PBE predicts that InAuSb2 in P3m1 has a N(E) within ~0.2 eV of E<sub>F</sub> of 0.590 states/eV per atom and an average Fermi velocity of 5.918 10⁵ m/s.

PBE predicts that a 2D slab of ordered Sn<sub>0.25</sub>Ge<sub>0.75</sub>S<sub>0.5</sub>Se<sub>0.5</sub> has a heat of formation of -0.26 eV/atom.

MACE-MPA-0 (machine-learned potential) gives LuO<sub>8</sub>Ta<sub>2</sub>Y in C2 a bulk modulus of 158 GPa.

r²SCAN gives C<sub>2</sub>SiW in P6<sub>3</sub>mc (ε<sub>biax</sub> = +3% in the (0001) plane) a N(E) within ~0.2 eV of E<sub>F</sub> of 0.452 states/eV per atom, an elastic strain energy of 29.88 meV atom⁻¹ and a ⟨σ<sub>∥</sub>⟩ (tension positive) of 12.98 GPa.

LAK gives CdO<sub>3</sub>Sn in C2/m (ε<sub>biax</sub> = -2% in the (001) plane) an electron effective mass of 0.22 mₑ.

PW91 gives ordered PbS<sub>0.5</sub>Se<sub>0.5</sub> in R-3m a heat of formation of -0.64 eV/atom.

PET-OMat-S (machine-learned potential) predicts that Ir<sub>3</sub>Pd in Pm-3m (fixed Ni<sub>3</sub>Pd cell) has a G<sub>VRH</sub> of 287.4 GPa, a Hill Young's modulus E<sub>H</sub> of 766.3 GPa, a stiffness matrix element C11 of 1010 GPa, a stiffness matrix element C12 of 644.1 GPa, a stiffness matrix element C44 of 389.1 GPa and a Poisson's ratio (Voigt–Reuss–Hill average) of 0.333.

PBEsol predicts that TiAl2 in Cmmm (+5.4% shear strain between [010] and [100]) has a N(E) within ~0.2 eV of E<sub>F</sub> of 0.427 states/eV per atom, an elastic strain energy of 12.29 meV atom⁻¹ and a shear stress σ<sub>s</sub> of 4.694 GPa.

PBE predicts that ordered Ga<sub>0.5</sub>Al<sub>0.5</sub>As in P3m1 (ε<sub>biax</sub> = -0.75% in the (0001) plane) has a harmonic mean of the directional hole effective masses of 0.171 mₑ.

HSE06@PBE gives InLiO<sub>2</sub> in P-6m2 a calculated direct gap E<sub>g</sub>,dir of 2.338 eV.

PBE predicts that MoTa in Cmmm (ε<sub>biax</sub> = +0.75% in the (100) plane) has a cell length a of 3.218 Å, a cell length b of 4.696 Å, a unit cell dimension c of 4.515 Å, a density ρ of 13.48 g cm⁻³, a nearest-neighbor distance averaged over all atoms of 2.772 Å and a shortest Mo–X distance (X in the first shell) of 2.772 Å.

PET-OMAD-S (machine-learned potential) predicts that As<sub>2</sub>B<sub>2</sub>GaSb in P3m1 has a G<sub>VRH</sub> of 56.42 GPa, a Hill Young's modulus E<sub>H</sub> of 140.2 GPa, a stiffness matrix element C11 of 165.6 GPa, a stiffness matrix element C12 of 52.20 GPa, a stiffness matrix element C13 of 44.19 GPa and a stiffness matrix element C33 of 205.9 GPa.

PET-OMAD-S (machine-learned potential) predicts that LiFe2ZnAs2 in Pmma (-1% biaxial strain in the (001) plane) has an elastic strain energy of 1.622 meV atom⁻¹ and a ⟨σ<sub>∥</sub>⟩ (tension positive) of -1.923 GPa.

MACE-MPA-0 (machine-learned potential) predicts that HgSe<sub>2</sub>Sn in R-3m has a stiffness matrix element C11 of 69.98 GPa, a stiffness matrix element C12 of 45.02 GPa, a stiffness matrix element C13 of 43.94 GPa, a stiffness matrix element C33 of 69.34 GPa and a stiffness matrix element C44 of 1.18 GPa.

PBE gives S<sub>6</sub>Sn<sub>3</sub>Te<sub>2</sub>Zr in Cm (ε<sub>biax</sub> = +3.6% in the (001) plane) a maximum first-shell Zr–neighbour separation r<sub>max</sub> of 2.598 Å and an ε<sub>⊥</sub> (normal to the (001) plane) of -1.316 %.

PBE+D3 gives AsGa<sub>3</sub>PSb in Imm2 (uniaxial strain ∥ [001]: +1.2%) a harmonic mean of the directional hole effective masses of 0.085 mₑ.

PBEsol gives MgZr in P4/mmm (fixed PdMg cell) a lowest optical phonon frequency at Γ (imaginary shown as negative) of 373.1 cm-1.

LDA gives MoSSe in P-3m1 (uniaxial strain ∥ [0001]: +3%) a calculated band-gap energy of 0.68 eV. When MoSSe (P3m1) is measured, the optical gap is 1.78 eV (film, 1 layer, 0 K, photoluminescence of the neutral exciton).

SevenNet-0 (machine-learned potential) gives HfO<sub>8</sub>Ta<sub>3</sub> in P4/mmm (remark: without LO-TO splitting) a highest-frequency Γ mode without LO–TO splitting of 567 cm-1.

r²SCAN+rVV10 predicts that SeTeW in R3m has a calculated direct gap E<sub>g</sub>,dir of 1.562 eV.

PBEsol gives ordered Ge<sub>0.25</sub>Si<sub>0.75</sub>O<sub>2</sub> in C2 (at 12 gigapascals) a lowest optical phonon frequency at Γ (imaginary shown as negative) of 86.05 cm-1.

PBEsol predicts that CoFe<sub>2</sub>Mn in Pmmm (uniaxial strain ∥ [100]: -0.75%) has a N(E) within ~0.2 eV of E<sub>F</sub> of 0.964 states/eV per atom, an average Fermi velocity of 2.525 10⁵ m/s, a DOS spin polarization near E<sub>F</sub> of 53.26 %, a highest spin moment of any atom of 2.498 μ_B, an elastic strain energy of 0.317 meV atom⁻¹ and a uniaxial stress (tension positive) of -1.348 GPa.

GW (G₀W₀@PBE) gives tetragonal perovskite BaO<sub>3</sub>Ti (ε<sub>biax</sub> = +0.75% in the (100) plane) a calculated band-gap energy of 3.33 eV. When unstrained BaO3Ti (P4mm) is measured, the band gap is 3.2 eV.

PBE+D4 gives SrO in P63/mmc (started as wurtzite) a heat of formation of -2.73 eV/atom. In experiments on SrO (Fm-3m), the formation enthalpy is -589 kJ/mol.

Stillinger-Weber (force field) gives R8 Si in R-3 (-0.5% uniaxial strain along [0001]) (remark: without LO-TO splitting) a highest-frequency Γ mode without LO–TO splitting of 538 cm-1. Experimentally, unstrained Si (diamond cubic, Fd-3m) has a highest zone-centre phonon of 520.4 cm⁻¹ (Raman spectroscopy).

PBEsol gives cubic CaTiO3 in Pm-3m a calculated direct gap E<sub>g</sub>,dir of 2.286 eV. Measurements on CaTiO3 (orthorhombic perovskite, Pnma) find a smallest direct gap of 3.5 eV (Gamma-Gamma, approximate).

PBE gives half-Heusler TiPtGe in F-43m (-0.5% biaxial strain in the (111) plane) (remark: without LO-TO splitting) a highest-frequency Γ mode without LO–TO splitting of 241 cm-1.

PBEsol predicts that pyrite-type CdSe<sub>2</sub> has a G<sub>VRH</sub> of 19.32 GPa, a Hill Young's modulus E<sub>H</sub> of 52.20 GPa, a stiffness matrix element C11 of 80.56 GPa, a stiffness matrix element C12 of 47.22 GPa and a stiffness matrix element C44 of 21.32 GPa.

MACE-MPA-0 (machine-learned potential) gives MoCoAl2 in P4/mmm a stiffness matrix element C44 of 102.0 GPa, a Poisson's ratio (Voigt–Reuss–Hill average) of 0.326, a longitudinal sound speed in the polycrystalline material of 6.335 km/s, a v<sub>t</sub> (polycrystal) of 3.222 km/s and a θ<sub>D</sub> from elastic constants of 453.9 K.

MACE-MPA-0 (machine-learned potential) gives Co<sub>3</sub>Fe<sub>3</sub>Pt<sub>2</sub> in Pmmm a bulk modulus of 197 GPa.

MACE-MPA-0 (machine-learned potential) gives CrHf<sub>2</sub>N<sub>6</sub>Ti<sub>3</sub> in P-6 a stiffness matrix element C44 of 76.69 GPa, a Poisson's ratio (Voigt–Reuss–Hill average) of 0.319, a longitudinal sound speed in the polycrystalline material of 6.445 km/s, a v<sub>t</sub> (polycrystal) of 3.323 km/s and a θ<sub>D</sub> from elastic constants of 496.3 K.

LDA gives Al<sub>3</sub>AsSb<sub>2</sub> in P3m1 an atomic volume of 26.3 A^3/atom.